crystal	space group	case	measured	theory	remark	result
CdMgSTe	No. 25	biaxially strained by -1.5% in the (100) plane	-	PBEsol	without LO-TO splitting	highest-frequency Γ mode without LO–TO splitting 336 1/cm
AlYSn2	No. 139	-	-	PBEsol	-	near-Fermi-level density of states (DOS, window half-width ≈ 0.2 eV) 0.390 states/eV per atom; average electron speed at the Fermi level 7.822 10⁵ m/s; Voigt–Reuss–Hill shear modulus 35.15 GPa; aggregate Young's modulus Y (VRH) 89.96 GPa; C11 95.68 GPa; C12 64.70 GPa
CrReNi8	No. 83	-	-	HSE06	without LO-TO splitting	highest-frequency Γ mode without LO–TO splitting 296 1/cm
Mg2PtAuSb2	No. 115	-	-	r²SCAN	-	calculated density 8.773 g/cc; average distance from each atom to its closest neighbor 2.738 Å; mean nearest-neighbour (NN) distance of platinum for a coordination number of 8 2.730 Å; mean nearest-neighbour (NN) distance of gold for a coordination number of 8 2.791 Å
TiSnS3Se	No. 6	-	-	LDA	-	near-Fermi-level density of states (DOS, window half-width ≈ 0.2 eV) 0.296 states/eV per atom
In2Al2P3As	No. 42	-	-	r²SCAN	-	orientationally averaged electronic relative permittivity εr,∞ 8.691; n∞ (orientational average) 2.948
La2Rh3Al	No. 166	-	-	WC	-	computed E_gap 0.00 eV
BeCN2	No. 119	biaxially strained by +1.5% in the (001) plane	-	r²SCAN	-	a 3.016 Å; c-axis length 8.542 Å; calculated density 2.096 g/cc; average distance from each atom to its closest neighbor 1.359 Å; minimum first-shell distance around N 1.224 Å; d_max from N to its first coordination shell 1.224 Å
LaCuTe2	No. 51	-	-	HSE06	-	formation energy per atom -1.11 eV/atom
KNa2Au3As2	No. 166	-	-	r²SCAN	-	electron effective mass m* 0.17 m_0
CaMgAgAuZn	No. 20	-	-	PBEsol	-	formation energy per atom -0.39 eV/atom
Pt2S2ClF3	No. 1	-	-	rVV10	-	Voigt–Reuss–Hill shear modulus 10.22 GPa; aggregate Young's modulus Y (VRH) 26.78 GPa; ν_VRH 0.310
SnGe	No. 186	uniaxial [0001] strain of +1%	-	mBEEF	-	V/N 29.2 A^3/atom
Ca2AlTaO6	No. 225	-	-	BLYP	-	orientationally averaged electronic relative permittivity εr,∞ 4.274; n∞ (orientational average) 2.067; linear birefringence (e-ray index minus o-ray index) 0.000
Ti3FeRh2	No. 123	-	-	HSEsol	-	computed E_gap 0.00 eV
SrPbCu2P2	No. 164	fixed SrPbCu2As2 cell	-	MS2	-	computed E_gap 0.00 eV
AuGaTe2	No. 1	-	-	LDA	-	computed direct band gap 0.723 eV
BaZrN2O8	No. 164	-	-	SevenNet-l3i5 (machine-learned potential)	-	B0 91 GPa
ZrIr2Zn	No. 225	fixed ZrCu2Zn cell	-	rSCAN	-	near-Fermi-level density of states (DOS, window half-width ≈ 0.2 eV) 0.091 states/eV per atom
Sc3GaAlN5	No. 107	fixed Sc3InAlN5 cell	-	HSE06	-	average distance from each atom to its closest neighbor 2.150 Å; mean distance between the gallium site and the 6 closest atoms 2.234 Å
gallium (Ga)	No. 63	at 12 GPa	Ga (Cmcm): a = 2.9, b = 8.13, c = 3.17 Å (257 K, diffraction, on the paper's own axes)	PBEsol	doubtful	length of lattice vector b 8.336 Å
SnGeSi6	No. 25	applied [010]–[001] shear of +4.5%	-	LDA	-	E_strain 9.193 meV per atom; stress in shear 3.075 GPa
CMo2	No. 164	biaxially strained by -0.75% in the (10-10) plane	-	PET-OMAD-S (machine-learned potential)	without LO-TO splitting	highest-frequency Γ mode without LO–TO splitting 659 1/cm
PdIn2	No. 140	biaxially strained by -1.6% in the (100) plane	-	PBEsol	without LO-TO splitting	highest-frequency Γ mode without LO–TO splitting 222 1/cm